HSE06 run on Ba₂NaKBr₆ [#146], (0001) in-plane biaxial strain of +0.75% finished: calculated smallest direct gap = 5.644 eV
HISS+SOC run on Al₃Ga₄Sb₄As₃ [#160] finished: calculated smallest direct gap = 0.382 eV
DD-RSH-CAM run on TiLi₂N₂ [#164], +2.4% strain along the [11̄00] axis, no transverse cell relaxation finished: calculated smallest direct gap = 2.858 eV
r²SCAN run on CdLiRbO₂ [#12] finished: calculated smallest direct gap = 1.774 eV
PBEsol0 run on AlB₂N₃ [#8] finished: calculated smallest direct gap = 5.269 eV
PBEsol run on Pb5Se4Te [R-3m], -1% biaxial strain in the (0001) plane (remark: doubtful: the gap is so narrow that the bands may be crossed or inverted) finished: calculated smallest direct gap = 0.234 eV
DD-RSH-CAM run on rock-salt CaO, under +3% shear between [110] and [001] finished: calculated smallest direct gap = 7.356 eV; vs experiment: unstrained CaO (Fm-3m): smallest direct gap = 7.08 eV (assigned to Γ though others put the least direct gap at X, at an unstated temperature)
DD-RSH-CAM+SOC run on Ba₅Sb₂OTe [#123] finished: calculated smallest direct gap = 1.047 eV
PBEsol run on Al₆BAs₇ [#160] finished: calculated smallest direct gap = 0.341 eV
HSE06 run on ScCaLiF₆ [#174] finished: calculated smallest direct gap = 8.860 eV, hole mass (harmonic mean over directions) = 5.425 m_e, shear modulus (Hill average) = 42.18 GPa, Young's modulus (Hill average) = 109.8 GPa, elastic constant C11 = 137.3 GPa, elastic constant C12 = 69.23 GPa
DD-RSH-CAM run on MgZn3S4 [P-43m] finished: calculated smallest direct gap = 4.314 eV; vs experiment: Zn0.75Mg0.25S (alloy, P63mc): band gap = 3.95 eV (film, 300 K, optical transmission)
LDA run on Al₂GeSe [#122], +3% (001) biaxial strain, out-of-plane dimension fixed finished: calculated smallest direct gap = 1.066 eV
r2SCAN+rVV10 run on Al₂In₂Sc₃N₇ [#166], (0001) in-plane biaxial strain of -1% finished: calculated smallest direct gap = 1.518 eV
HSE06 run on Ca₂NI [#194], at 0.5 gigapascals finished: calculated smallest direct gap = 3.504 eV
HLE17 run on BaLiN [#131] finished: calculated smallest direct gap = 0.396 eV
r2SCAN0 run on LaNbS4 [I41/a] finished: calculated smallest direct gap = 3.062 eV